First-principles data

* Y₂Ti₃B₂ in P2₁/c: r2SCAN V/N 18 Å³/atom
* CoInIrS₄ in Cm: r²SCAN+rVV10 V/N 19 Å³/atom
* LaSbTe₃ in Ama2: r²SCAN+rVV10 V/N 32 Å³/atom
* LaNbSn₂ in I4₁/amd: r2SCAN V/N 27 Å³/atom
* Cs₄Na₂Cu₅AlF₂₄ in P1̄: r²SCAN+U V/N 15 Å³/atom
* Mn₂GeSe₅ in P1̄: r²SCAN+rVV10 V/N 22 Å³/atom
* Co₂Ni₁₃ in P1̄: r2SCAN V/N 11 Å³/atom
* MoNiP in P4/nmm: r2SCAN V/N 12 Å³/atom [experiment: MoNiP (P-62m): volume 12.24 Å³/atom (diffraction)]
* K₄CdAsP in Cm: r2SCAN V/N 34 Å³/atom
* La₂AlSe₅ in C2/m: r²SCAN+rVV10 V/N 27 Å³/atom
* V₄Mn₂C₅ in R3̄m: r2SCAN V/N 9 Å³/atom
* HoNiPb₅ in Pmm2: r2SCAN V/N 27 Å³/atom
* ZrO(NO₃)₂ in P2₁: r²SCAN+rVV10 V/N 14 Å³/atom
* YGeO₃ in C2/m: r2SCAN V/N 15 Å³/atom
* Ti₂NbCr₃Si₃ in Amm2: r2SCAN V/N 14 Å³/atom
* Ge₃N₄ in Pnma: r2SCAN V/N 10 Å³/atom